Simulation summary

Within LDA, ScIn3AlN5 [Imm2] is found to have a mh* (harmonic average over directions) of 0.722 m0.

Within MACE-MPA-0 (machine-learned potential), Mo6 Ta2 W1 [No. 12] (+1% uniaxial strain along [001]) is found to have a cell volume per atom of 16.3 Å³ per atom.

Within HSE, C3H9Br2ITe [C2/c] (remark: doubtful) is found to have a mh* (harmonic average over directions) of 7.440 m0.

Within HSEsol, SrEuAg2Cu2Ge4 [C222] is found to have a computed band gap of 0.00 eV.

Within EV93, Au2HgSiSe4 [Pmn21] is found to have a conduction-band effective mass of 0.47 m0.

Within vdW-DF2, Al4Zr2C5 [R-3m] (+1.5% biaxial strain in the (10-10) plane, other dimensions held) is found to have an electronic density of states near the Fermi level (within about 0.4 eV) of 0.164 states/eV per atom.

Within GGA-PBEsol, Co1 Nb5 Ta4 [No. 123] (on the lattice of Nb5Mo4Co) is found to have a R(589 nm) of 66.38 %, an optical constant n at 589 nm of 2.573, an extinction coefficient at 589 nm of 4.225, an optical constant n at 193 nm of 1.281 and an extinction coefficient at 193 nm of 3.277.

Within MACE-MPA-0 (machine-learned potential), Hf6NO [R-3] is found to have a cell volume per atom of 17.3 Å³ per atom.

Within GW (G0W0 from PBEsol), Cd1 Mg2 Se4 Sn1 [No. 12] is found to have a computed band gap of 0.75 eV.

tetragonal SrCuO2 (-0.75% uniaxial strain along [001]) was studied in rMS-RPBEl, where its electronic density of states near the Fermi level (within about 0.2 eV) equals 0.179 states/eV per atom, its average Fermi velocity equals 6.826 10⁵ m/s, its E_strained − E_unstrained equals 0.485 meV/atom and its stress along the uniaxial loading direction (positive for tension) equals -1.244 GPa.

Within SevenNet-0 (machine-learned potential), Cu1 F6 Gd1 [No. 166] is found to have a lowest optical phonon frequency at Γ (imaginary shown as negative) of -55.16 cm⁻¹.

Within SevenNet-l3i5 (machine-learned potential), Al3 Ni2 Ru1 [No. 123] (remark: without LO-TO splitting) is found to have a maximum zone-center phonon frequency (no LO-TO splitting) of 342 cm⁻¹.

Within r²SCAN, Ir2NiCuAl2 [P4mm] is found to have a cell volume per atom of 12.7 Å³ per atom.

Li2HCl [R-3m] (+3% biaxial strain in the (0001) plane) was studied in PET-OMat-S (machine-learned potential), where its cell volume per atom equals 13.8 Å³ per atom.

Within GGA-PBEsol, Ag5 Mg1 Sr1 [No. 119] is found to have a cell volume per atom of 20.0 Å³ per atom.

Within r²SCAN, CsRbNiI5 [Imm2] is found to have a net magnetization of 0.12 μ_B/atom.

Measurements on CeNi (Cmcm) find a bulk modulus of 25 GPa (295 K, powder X-ray diffraction under pressure). CeNi [Pm-3m] was studied in MACE-MPA-0 (machine-learned potential), where its K0 equals 73 GPa.

Ga1 N2 Sc1 [No. 166] was studied in LDA, where its cell volume per atom equals 10.1 Å³ per atom.

Within rVV10, C34H42N6NiS4 [No. 2] (remark: doubtful: the cell isn't fully relaxed) is found to have a lowest optical phonon frequency at Γ (imaginary shown as negative) of 34.73 cm⁻¹.

Al2 O6 Pb1 Zr1 [No. 146] was studied in BLYP (remark: doubtful: it includes the strain energy of another functional's geometry), where its heat of formation equals -2.83 eV per atom.

Within r²SCAN, Al2 La6 O1 [No. 225] is found to have a Poisson's ratio νH in the Hill approximation of 0.230, a longitudinal wave speed cL in a polycrystal of 3.652 km/s, a polycrystalline transverse sound velocity of 2.162 km/s and a Debye temperature derived from elastic moduli of 232.8 K.

Co1 Fe1 Ir2 [No. 59] (-1% biaxial strain in the (001) plane) was studied in SevenNet-0 (machine-learned potential), where its E_strained − E_unstrained equals 2.625 meV/atom and its direction-averaged in-plane stress σip (positive for tension) equals -3.392 GPa.

Within HSE, BaVF6 [R-3m] is found to have a net magnetization of 0.12 μ_B/atom.

Al3 Ga1 La2 Rh4 [No. 115] was studied in GGA-PBEsol, where its C33 equals 173.6 GPa, its C44 equals 23.42 GPa, its Poisson's ratio νH in the Hill approximation equals 0.385, its longitudinal wave speed cL in a polycrystal equals 4.661 km/s, its polycrystalline transverse sound velocity equals 2.016 km/s and its Debye temperature derived from elastic moduli equals 256.6 K.